Calculations on PbSnSTe (space group I-4m2) with SG4 yield a computed band gap of 0.0 eV.
Calculations on tetragonal magnesium titanate (space group I4/m, no. 87) with SevenNet-0 (machine-learned potential) (remark: without LO-TO splitting) yield a highest zone-center phonon frequency of 830 cm-1. Measurements on MgTiO3 (R-3) find a highest zone-centre phonon of 714 cm⁻¹ (powder, 293 K, Raman spectroscopy).